{"compound": "tetragonal PbSn₃O₈", "space_group": "#113", "method": "DFT (r2SCAN)", "remark": "no self-trapped carrier was found", "self-trapping energy EST for electrons [eV]": 0.00}
{"compound": "LiSr2Zn2As3", "space_group": "P63/mmc", "method": "DD-RSH-CAM with spin-orbit coupling", "computed band gap [eV]": 1.06}
{"compound": "cubic LaFe₇O₁₂", "space_group": "#204", "method": "r2SCAN+U", "ΔEf [eV per atom]": -1.86}
{"compound": "weberite Ca₂Sb₂O₇", "observed": "band gap 4.5 eV (orthorhombic, powder, UV-vis diffuse reflectance)", "method": "hybrid DFT (HSE06)", "computed band gap [eV]": 3.85}
{"compound": "orthorhombic BiCu₂SbSe₄", "space_group": "#31", "method": "r2SCAN+D4", "magnetic moment [μB/atom]": 0.00}
{"compound": "Mn5CoN2", "space_group": "Cmmm", "method": "DFT (r2SCAN)", "maximum on-site magnetic moment [μ_B]": 3.23, "μ0M [T]": 0.00, "magnitude of the spin polarization at the Fermi level [%]": 0.00, "FM stabilisation energy against the most favourable competing order [meV per magnetic atom]": -95}
{"compound": "Li2MnSc2O5", "space_group": "C2/m", "system": "neutral O vacancy, O-rich", "method": "r2SCAN+U", "defect formation energy [eV]": 6.57}
{"compound": "cubic Cd₄Zn₁₂S₁₅", "space_group": "#217", "method": "r2SCAN+rVV10", "ΔEf [eV per atom]": -0.88}
{"compound": "rhombohedral Ti₂₅Pd₂₇Sn₂₆", "space_group": "#146", "method": "DFT (r2SCAN)", "ΔEf [eV per atom]": -0.60}
{"compound": "cubic Pt₃Be", "space_group": "#221", "method": "DFT (r2SCAN)", "computed band gap [eV]": 0.00}
{"compound": "trirutile-type Al₂TeO₆", "method": "hybrid DFT (HSE06)", "computed band gap [eV]": 4.41}
{"compound": "ZrCl2", "space_group": "P63/mmc", "method": "HSE06+D3", "computed minimum vertical gap between the valence and conduction bands [eV]": 2.11, "computed electronic band gap Eg with SOC included [eV]": 1.31, "mass per unit volume [g/cm^3]": 4.40, "energy above the convex hull of competing phases [meV per atom]": -110}
{"compound": "trigonal ZrGe₂O₆", "space_group": "#162", "method": "DFT (r2SCAN)", "bulk modulus [GPa]": 236}
{"compound": "tetragonal NaSr₂Y₂Os₆Si₆", "space_group": "#139", "method": "DFT (r2SCAN)", "magnetic moment [μB/atom]": 0.00}
{"compound": "monoclinic Os₂AsP₃", "space_group": "#6", "system": "(101)-oriented surface", "method": "r2SCAN+rVV10", "remark": "may be polar", "E_surf [J/m^2]": 2.11}
{"compound": "rhombohedral SrSi(BO₃)₂", "space_group": "#148", "method": "r2SCAN+rVV10", "atomic volume [A^3/atom]": 10.1}
{"compound": "monoclinic Ca₇Mn₁₆BeAs₁₆", "space_group": "#8", "method": "DFT (r2SCAN)", "mass per unit volume [g/cm^3]": 4.61, "energy above the convex hull of competing phases [meV per atom]": 37, "cohesive energy per atom [eV per atom]": 3.71}
{"compound": "monoclinic Y₃AuO₆", "space_group": "#12", "system": "neutral oxygen vacancy, μ_O at the O-rich limit", "method": "DFT (r2SCAN)", "defect formation energy [eV]": 2.60}
{"compound": "ZnBeSe2", "space_group": "Pmc21", "method": "HSEsol", "computed minimum vertical gap between the valence and conduction bands [eV]": 3.28, "computed electronic band gap Eg with SOC included [eV]": 3.20, "mass per unit volume [g/cm^3]": 4.97, "energy above the convex hull of competing phases [meV per atom]": 31}
{"compound": "orthorhombic Fe₃AlGeSi₂", "space_group": "#51", "method": "DFT (r2SCAN)", "shear modulus G [GPa]": 122, "Young's modulus (Y) [GPa]": 305}
{"compound": "trigonal HfZnP₂", "space_group": "#156", "system": "neutral zinc vacancy", "method": "DFT (r2SCAN)", "change in net spin moment caused by a single vacancy [μ_B]": 0.00}
{"compound": "cubic Sc₂Ge₂O₇", "space_group": "#227", "method": "hybrid DFT (HSE06)", "atomic volume [A^3/atom]": 10.0}
{"compound": "CaNiO3", "space_group": "R-3", "method": "r2SCAN+U", "equilibrium crystal shape (ECS) elongation": 1, "flatness of the minimum-surface-energy crystal shape": 1.47}
{"compound": "tetragonal NdZnSbO", "space_group": "#129", "method": "hybrid DFT (HSE06)", "ΔEf [eV per atom]": -1.78}